Formula; Symmetry; Case; Theory; Remark; Result; lab value
TiSrF₆; R3̄m; -; r²SCAN; -; net magnetic moment μ 0.00 Bohr magnetons per atom; -
melilite-type Be₂LiNa₂F₇; -; -; HSE06; -; net magnetic moment μ 0.00 Bohr magnetons per atom; -
VPSe3; C2/m; -; r²SCAN+rVV10; -; net magnetic moment μ 0.00 Bohr magnetons per atom; -
CrInF₃; P3₁21; -; r²SCAN+U+rVV10; -; formation energy per atom -2.29 eV per atom; -
NiNa₂O₂; Immm; spin-unpolarized; r²SCAN+rVV10; -; calculated minimum direct band gap 1.81 eV; -
AuCs; Cmcm; -; GGA-PBE; -; formation energy per atom -0.33 eV per atom; -
Al₂NiO₄; Imma; -; HSE06; -; calculated minimum direct band gap 5.06 eV; -
1T-GeI₂; -; -; r²SCAN+D4; -; formation energy per atom -0.31 eV per atom; formation enthalpy -88.002 kJ/mol, or -0.30403 eV/atom (298 K)
GaAu₄K; Cmcm; -; r²SCAN; -; "D_calc 11.03 g/cm^3; E_hull (compound itself excluded from the hull) 67 meV per atom; cohesive energy of the solid 3.14 eV per atom; density of states at the Fermi energy 0.29 per eV per atom"; -
FeS; P321; -; r²SCAN; -; formation energy per atom -0.49 eV per atom; FeS (α, iron-rich pyrrhotite): formation enthalpy -100 kJ/mol
Fe₂CuAgTe₄; Pm; -; r²SCAN; -; net magnetic moment μ 0.00 Bohr magnetons per atom; -
Ni₂KS₂; I4/mmm; -; r²SCAN; the magnetic order is undecided; "maximum on-site magnetic moment 1.10 Bohr magnetons; saturation magnetization 0.36 T; absolute value of the spin polarization at E_F 39 %; lowest energy among non-FM spin configurations, referenced to FM 0.0 meV per magnetic atom"; -
MnCrBr6; Fdd2; -; r²SCAN+U; -; calculated minimum direct band gap 0.18 eV; -
AuAgF₄; I4/mcm; -; r²SCAN+rVV10; -; cell volume per atom 14.3 Å3/atom; volume 15.12 Å³/atom (diffraction)
GaMgSbTe; R3m; -; r²SCAN+rVV10; -; calculated minimum direct band gap 0.23 eV; -
MnFeAlO4; Imma; -; r²SCAN+U; -; cell volume per atom 10.5 Å3/atom; -
MgF2·3H2O; C2/m; -; r²SCAN+D3; -; cell volume per atom 8.5 Å3/atom; -
Cs5Ag2F8; Immm; -; GGA-PBE; -; cell volume per atom 28.7 Å3/atom; -
ThCs₂F₆; P3̄1m; -; HSE06; -; cell volume per atom 26.2 Å3/atom; -
NaCaFe4P4; P4/mmm; -; r²SCAN+rVV10; -; "D_calc 4.75 g/cm^3; cohesive energy of the solid 4.31 eV per atom; density of states at the Fermi energy 0.32 per eV per atom"; -
Sn₂TlCsTe₆; P3₁; -; r²SCAN; -; net magnetic moment μ 0.00 Bohr magnetons per atom; -
Cd₂Sr₂P₂Te; R3̄m; gap: HSE06, wavelength: 589, thickness: 500; an independent-particle absorption spectrum (r²SCAN+rVV10, shifted to HSE06's gap); -; "calculated absorption onset offset E_onset − E_g 0.27 eV; spread in the absorption edge across light polarizations 0.15 eV; absorption coefficient at 589 nm 3.77 per μm; photovoltaic efficiency limit for an absorber thickness of 500 nm 23.0 %; refractive index at a wavelength of 589 nm 3.26; optical birefringence at 589 nm 0.174"; -
WFe₂O₆; Pbcn; -; r²SCAN+U+rVV10; -; "D_calc 6.88 g/cm^3; E_hull (compound itself excluded from the hull) 0 meV per atom"; -
Bi₃O₄HF₂; Cm; spin-unpolarized; r²SCAN; -; "D_calc 8.00 g/cm^3; cohesive energy of the solid 3.83 eV per atom"; -
Pb₂BaF₆; Immm; -; PBE0; -; "calculated minimum direct band gap 7.05 eV; D_calc 6.71 g/cm^3; E_hull (compound itself excluded from the hull) 3 meV per atom"; -
Fe₃LaGe; Cm; -; r²SCAN; the magnetic order is undecided; "maximum on-site magnetic moment 2.72 Bohr magnetons; saturation magnetization 0.96 T; absolute value of the spin polarization at E_F 44 %; lowest energy among non-FM spin configurations, referenced to FM 1 meV per magnetic atom"; -
Ti₂SbTe; P3̄m1; -; r²SCAN; -; net magnetic moment μ 0.00 Bohr magnetons per atom; -
AuNa₃S₂; R3̄c; -; r²SCAN+rVV10; -; formation energy per atom -1.04 eV per atom; -
Lu2Fe15Al2; R-3m; -; GGA-PBE; -; bulk modulus K 138 GPa; -
Au₄P₂S₆; C2/m; -; optB86b-vdW; -; net magnetic moment μ 0.00 Bohr magnetons per atom; -
Ba2Si5N8; R3m; -; the learned potential PET-MAD, at its own relaxed structure and not DFT's; -; "volume V after geometry optimisation with a machine-learned force field 13.33 Å3/atom; MLIP formation energy (MLIP-relaxed structures) -1.303 eV per atom; machine-learned force field energy above the hull of competing phases at MLFF-optimised geometries 71 meV per atom"; -
HgPb₄S₅; P1; -; r²SCAN+rVV10; -; "D_calc 7.61 g/cm^3; cohesive energy of the solid 3.42 eV per atom"; -